Simulation summary

Calculations on calcium aluminum antimonide (Ca5Al2Sb6) (Pbam) with DFT-r2SCAN yield a formation energy of -0.95 eV/atom. Calculations on RbAg3Nb4O12 (Cm) with DFT-r2SCAN yield a density of 5.25 g/cm³, an energy above competing phases of 20 meV/atom and a cohesive energy of 5.70 eV/atom. Calculations on intermetallic Mg2Tl (P-62m) with DFT-PBEsol yield a coherence length without defects of 1236 nm, a product of λ and the phonons' mean square energy of 97 meV², a London penetration depth without defects of 43 nm and a logarithmic mean energy of the phonons that couple of 8.2 meV. With DFT-r2SCAN, we obtain for nickel gallium phosphide (Ni5GaP) (P4/mmm) a net magnetic moment of 0.00 μB/atom. With DFT-r2SCAN, we obtain for CaSiP2 (P2_12_12_1) a formation energy of -0.81 eV/atom. Calculations on molybdenum tin selenide (MoSn5Se2) (P-3m1) with r2SCAN+rVV10 yield a difference between the highest and the lowest plasma frequency of 7.33 eV. Calculations on CuBe2BS4 (Pmc2_1) with DFT-r2SCAN yield a net magnetic moment of 0.00 μB/atom. With the learned potential PET-MAD, at its own relaxed structure and not DFT's, we obtain for yttrium silver silicide (Y2AgSi3) (P-6m2) a volume in a learned potential, at its own relaxed structure of 19.98 Å³ per atom, a formation energy in a learned potential, at its own relaxed structures of -0.590 eV per atom and an energy above rivals in a learned potential, at its own relaxed structures of 63 meV per atom. With DFT-r2SCAN, we obtain for LaPd3 (I4/mmm) a density of 10.08 g/cm³, a cohesive energy of 4.76 eV/atom and a states at Fermi level of 0.66 per eV per atom. With DFT-PBEsol, we obtain for Na3SBr (R3c) a net magnetic moment of 0.00 μB/atom. Calculations on potassium gallium selenide (K2Ga3Se4) (P-6m2) with DFT-r2SCAN yield an electronic permittivity of 5.45. With r2SCAN+rVV10, we obtain for cesium magnesium phosphide (Cs4MgP2) (R-3m) a formation energy of -0.47 eV/atom. With isotropic Eliashberg theory in PBEsol, we obtain for YPdSi3 (I4mm) a superconducting temperature by isotropic Eliashberg theory of 4.3 K. Calculations on Li2TiF6 (lithium hexafluorotitanate) (P-31m) with DFT-r2SCAN yield a volume of 10.1 Å³/atom. In the lab, Li2TiF6 (P42/mnm) shows a volume of 10.64 Å³/atom (diffraction). With a calculation of effective masses (r2SCAN on HSE06's structure, without spin-orbit coupling), we obtain for CuScTe2 (P3m1) a hole mass in the lightest direction of 0.28 mₑ, a hole mass in the heaviest direction of 0.52 mₑ, a density-of-states mass of the holes of 0.99 mₑ, a holes' distance to the next band at their edge of 0.00 eV and a holes' least distance to the next band, among the states near their edge of 0.00 eV. Calculations on RbSnCl2F (Cmcm) with r2SCAN+rVV10 yield a density of 3.27 g/cm³, an energy above competing phases of 78 meV/atom and a cohesive energy of 3.53 eV/atom.